compound	symmetry	theory	result	measured
RbNa<sub>2</sub>AuSi<sub>4</sub> (rubidium sodium gold silicide)	Pmmn, #59	r2SCAN+rVV10	ρ<sub>calc</sub> 3.67 g cm⁻³; atomisation energy per atom 3.42 eV/atom	-
vacancy-ordered double perovskite cesium zirconium bromide	-	HSE	theoretical band gap 3.92 eV	Cs2ZrBr6 (Fm-3m): optical gap 3.76 eV (nanostructure, UV-visible absorption onset)
Mg<sub>3</sub>ZnO<sub>4</sub> (magnesium zinc oxide)	Cmmm, #65	r2SCANh	cell volume per atom 9.3 A^3/atom	-
EuCuAs	I41md	r²SCAN	theoretical band gap 0.00 eV	EuCuAs (hexagonal BeZrSi-type, P63/mmc): band gap 0 eV (metallic, no gap)